Computed values

| Compound | Symmetry | Method | Formation energy from the elements [eV atom⁻¹] | measured |
|---|---|---|---|---|
| Zr2Co2Pb | P4/mbm, tetragonal | r2SCAN | -0.26 | - |
| SrTi2Nb2O6 | P4/mmm, tetragonal | r2SCAN | -2.87 | - |
| Ca3V2O8 | C2/m, monoclinic | HSE06 | -2.91 | Ca3V2O8 (R3c): formation enthalpy -3.01 eV/atom (298 K, thermochemical tables) |
| wurtz-stannite Li2CdGeO4 | - | r2SCANh | -1.95 | - |
| Y2GeO2 | I4/mmm, tetragonal | r2SCAN+rVV10 | -2.71 | - |
| Dy4CoCu3 | Pmm2, orthorhombic | r2SCAN | -0.23 | - |
| SmAg2Zn3 | P6/mmm, hexagonal | r2SCAN | -0.30 | - |
| T′-Pr2CuO4 | - | r2SCAN+U | -2.85 | - |
| MgZrO3 | R3c | HSE06 | -3.24 | - |
| Bi4SeS2 | R-3m, rhombohedral | LDA | -0.25 | - |
| BaRhIn4 | Pmma, orthorhombic | r2SCAN | -0.54 | - |
| CuMnO2 | C2/m | r2SCAN+U | -1.51 | - |
| Ba2ZnSe3 | Pnma, orthorhombic | r2SCAN+rVV10 | -1.89 | - |
| Sc3O4Br | Cmcm, orthorhombic | r2SCAN | -3.54 | - |
| Si2Te | Cmcm, orthorhombic | HSE06 | -0.01 | - |
| spinel CdFe2O4 | Fd-3m | r2SCAN+U | -1.58 | formation enthalpy -1069.8 kJ/mol |